Computed values

We ran rVV10 on rutile SnO2 (remark: without LO-TO splitting) and found that its ω_max(Γ) is 705 1/cm. When it is measured, the highest zone-centre phonon is 776 cm⁻¹ (rutile, B2g Raman).
We ran r2SCAN+D3 on zircon-type LuVO4 (I41/amd) (remark: without LO-TO splitting) and found that its ω_max(Γ) is 929 1/cm. Measurements on LuVO4 (I41/amd) find a highest zone-centre phonon of 900 cm⁻¹ (single crystal, polarized micro-Raman spectroscopy).
When β-K2SO4 is calculated with rev-vdW-DF2 (remark: without LO-TO splitting), the ω_max(Γ) is 1116 1/cm. In the lab, it shows a highest zone-centre phonon of 1146 cm⁻¹ (powder, Raman).
We ran r2SCAN+D3 on cubic BP (remark: without LO-TO splitting) and found that its ω_max(Γ) is 829 1/cm. Experimentally, BP (F-43m) has a highest zone-centre phonon of 794 cm⁻¹ (zinc blende, 300 K, Raman scattering).
We ran rev-vdW-DF2 on ZrRb2F6 (No. 164) (remark: without LO-TO splitting) and found that its ω_max(Γ) is 564 1/cm.
When scheelite WSrO4 (No. 88) is calculated with r2SCAN+D4 (remark: without LO-TO splitting), the ω_max(Γ) is 934 1/cm. As measured, it has a highest zone-centre phonon of 921 cm⁻¹ (room-temperature Raman scattering).
We ran BEEF-vdW on rock-salt AgF (Fm-3m) (remark: without LO-TO splitting) and found that its ω_max(Γ) is 150 1/cm. In experiments on it, the zone-centre TO phonon is 176 cm⁻¹ (low temperature).
We ran HSE on palmierite-type V2Ba3O8 (remark: without LO-TO splitting) and found that its ω_max(Γ) is 899 1/cm.
When rock salt RbI (No. 225) is calculated with revPBE+D3 (remark: without LO-TO splitting), the ω_max(Γ) is 74 1/cm. In experiments on RbI (Fm-3m), the highest zone-centre phonon is 76 cm⁻¹ (film, far-infrared transmission).
We ran vdW-DF3-opt2 on orthorhombic MnTbO3 (remark: without LO-TO splitting) and found that its ω_max(Γ) is 629 1/cm. As measured, it has a highest zone-centre phonon of 612.2 cm⁻¹ (powder, polarized micro-Raman at room temperature).
We ran vdW-DF3-opt2 on pyrochlore Zr2Nd2O7 (remark: without LO-TO splitting) and found that its ω_max(Γ) is 741 1/cm.
We ran vdW-DF3-opt2 on calomel (HgCl) (remark: without LO-TO splitting) and found that its ω_max(Γ) is 258 1/cm. Experiment gives it a highest zone-centre phonon of 270 cm⁻¹ (A1g symmetric Hg-Cl stretch, Raman).